DFT results

Task: estimate the DFT-PBEsol result for WB2 in R-3m, rhombohedral.
Answer: cell volume per atom 9.1 Å3/atom
As measured, WB2 (P6/mmm) has a volume of 8.03 Å³/atom (diffraction).

Task: estimate the PET-OMAD-S (machine-learned potential) result for Ga3Al5As4Bi4 in R3m, rhombohedral.
Answer: cell volume per atom 27.1 Å3/atom

Task: estimate the PET-OMAD-S (machine-learned potential) result for chalcopyrite AgAlS2 in I-42d.
Answer: cell volume per atom 20.7 Å3/atom
Experiment gives it a volume of 20.80 Å³/atom (diffraction).

Task: estimate the SG4 result for Li2ZnBrCl3 in Cm, monoclinic.
Answer: cell volume per atom 24.1 Å3/atom

Task: estimate the DFT-HSE06 result for CaPdCuZn in R3m.
Answer: cell volume per atom 20.1 Å3/atom

Q: What does N12 give for Hf3Zr3AuSn in R3, rhombohedral?
A: The cell volume per atom is 20.6 Å3/atom.

Q: What does r2SCAN+D3(BJ) give for NaHTe in P2_1/m, monoclinic?
A: The cell volume per atom is 23.2 Å3/atom.

Q: What does MACE-MPA-0 (machine-learned potential) give for AuBiO2 in C2/m, monoclinic?
A: The cell volume per atom is 18.5 Å3/atom.

Q: What does BEEF-vdW give for CrAs2 in P-6m2?
A: The cell volume per atom is 17.7 Å3/atom.

Q: What does LAK give for 2H-AuAlO2 in P63/mmc?
A: The cell volume per atom is 11.5 Å3/atom.

Q: What does DFT (LDA) give for Ga3AlSb3As in Pm, monoclinic?
A: The cell volume per atom is 26.6 Å3/atom.

Q: What does mBEEF give for AuAsO4 in I-4, tetragonal?
A: The cell volume per atom is 14.0 Å3/atom.

Task: estimate the LAK result for SrLaAgSn in F-43m.
Answer: cell volume per atom 32.1 Å3/atom

Q: What does r2SCAN+D3(BJ)-ATM give for ilmenite-type NaNbO3?
A: The cell volume per atom is 12.7 Å3/atom.
Measurements on it find a volume of 12.83 Å³/atom (diffraction).

Q: What does DFT-PBEsol give for AlSiP in P3m1, trigonal (-3% strain applied along the [0001] axis)?
A: The cell volume per atom is 20.0 Å3/atom.

Task: estimate the DFT-HSE06 result for perovskite CdTiO3 in Pnma, orthorhombic.
Answer: cell volume per atom 10.9 Å3/atom
Experiment gives CdTiO3 (Pna21) a volume of 11.03 Å³/atom (diffraction).

Task: estimate the PET-OMAD-S (machine-learned potential) result for MoSi2-type FeAl2.
Answer: cell volume per atom 12.4 Å3/atom

Task: estimate the r2SCAN+rVV10 result for Sc2S2Te in R3m.
Answer: cell volume per atom 23.6 Å3/atom

Q: What does DFT-PBEsol give for CsRbCd2P2 in P4mm, tetragonal?
A: The cell volume per atom is 27.9 Å3/atom.

Q: What does PBEsol+U give for Zr3SnO in Pm-3m, cubic?
A: The cell volume per atom is 17.7 Å3/atom.

Q: What does HSE06+D3 give for CaAsS3 in R-3, rhombohedral?
A: The cell volume per atom is 25.8 Å3/atom.

Q: What does DFT-PBEsol give for NbNiGe in I4/mmm, tetragonal?
A: The cell volume per atom is 14.0 Å3/atom.

Task: estimate the DFT-r2SCAN result for LiFeO6Cl in P312, trigonal.
Answer: cell volume per atom 9.6 Å3/atom

Q: What does optB86b-vdW give for MgRhCuZn in Pmmm, orthorhombic?
A: The cell volume per atom is 13.8 Å3/atom.